Computed values

When a neutral Sn vacancy in SnSc2Te4 [R-3m] (28-atom cell, from the pure elements) is calculated with rev-vdW-DF2, the energy of formation is 0.6 eV.
When ordered Hg₀.₅Zn₀.₅Te [P3m1] is calculated with PBEsol, the V/N is 32 Å³/atom.
When a two-dimensional crystal of W₂MoS₆ (tungsten molybdenum sulfide) [Cm] (2 layers) is calculated with HSE06@PBE (remark: doubtful), the ionization potential is 5.6 eV.
When the (010) surface of α-V2O5 [Pmmn] (17.3 Å film) is calculated with HSE06, the calculated smallest valence-to-conduction band gap at the same k-point is 2.896 eV. When bulk V2O5 (Pmmn) is measured, the smallest direct gap is 2.3 eV (powder, diffuse reflectance).